Computed values

r²SCAN+rVV10 predicts that triclinic C12H11ClN4O in P-1, no. 2 has a volume of 10 Å³/atom.
r²SCAN+U gives orthorhombic Pu2NCl3 in Iba2, no. 45 a volume of 24 Å³/atom.
r2SCAN predicts that Y2FeCo2 in Immm has a volume of 18 Å³/atom.
r2SCAN predicts that orthorhombic MnFe6Si in Cmmm, no. 65 has a volume of 12 Å³/atom.
r²SCAN+rVV10 gives rhombohedral KAg2AsBr6 in R3, no. 146 a volume of 29 Å³/atom.
r2SCAN gives Nb2VFe3 in P63/mmc a volume of 14 Å³/atom.
r2SCAN gives monoclinic Ca6Ga2O in P21/c, no. 14 a volume of 26 Å³/atom.
r2SCAN gives tetragonal SrAu6Zn in P4/mmm, no. 123 a volume of 21 Å³/atom.
r2SCAN gives tetragonal SrIrZnGa2 in P4/mmm, no. 123 a volume of 22 Å³/atom.
r2SCAN predicts that V3Mn4Fe in P4/mmm has a volume of 13 Å³/atom.
r2SCAN predicts that monoclinic Ag5F2 in C2/m, no. 12 has a volume of 16 Å³/atom.
r²SCAN+rVV10 gives β-CsBiS2 a volume of 33 Å³/atom.
r2SCAN predicts that SrAgSn in Pnma has a volume of 27 Å³/atom.
r2SCAN predicts that orthorhombic NaHg in Cmcm, no. 63 has a volume of 25 Å³/atom. In the lab, NaHg (Cmcm) shows a volume of 25.26 Å³/atom (diffraction).
r2SCAN gives trigonal TlTa(PO4)2 in P-3m1, no. 164 a volume of 16 Å³/atom.
r2SCAN gives cubic CuCo4FeSe8 in F-43m, no. 216 a volume of 18 Å³/atom.
r2SCAN gives orthorhombic La2Ga2Ge in Cmcm, no. 63 a volume of 25 Å³/atom.
r2SCAN gives orthorhombic V12AlGe3 in Pmmm, no. 47 a volume of 13 Å³/atom.
r2SCAN predicts that tetragonal CoAl3 in P42/mnm, no. 136 has a volume of 15 Å³/atom.
r2SCAN gives BaInGa2 in Pnma a volume of 27 Å³/atom.
r²SCAN+rVV10 predicts that orthorhombic K2Ce2S5 in Cmce, no. 64 has a volume of 25 Å³/atom.
r2SCAN gives Rh2TaIn in P4/mmm a volume of 16 Å³/atom.
r2SCAN gives Sr4CuAg3 in Pmm2 a volume of 31 Å³/atom.
r2SCAN predicts that orthorhombic RhCu5Au6 in Immm, no. 71 has a volume of 15 Å³/atom.
r²SCAN+U predicts that monoclinic Rb2U3WO12 in C2/m, no. 12 has a volume of 18 Å³/atom.
r²SCAN+U predicts that tetragonal SrEuMnO4 in I4mm, no. 107 has a volume of 13 Å³/atom.
r²SCAN+U predicts that cubic K4CuNi3F12 in Im-3m, no. 229 has a volume of 13 Å³/atom.
r2SCAN predicts that Pd2BiAs in R-3m has a volume of 20 Å³/atom.
r2SCAN gives orthorhombic CsHgPdF5 in Imma, no. 74 a volume of 18 Å³/atom.
r2SCAN predicts that Cs4NpF10 in I4/m has a volume of 24 Å³/atom.
r2SCAN gives Na2AgHgF8 in P-1 a volume of 14 Å³/atom.
r²SCAN+U predicts that monoclinic Tl2WF6 in P21/c, no. 14 has a volume of 19 Å³/atom.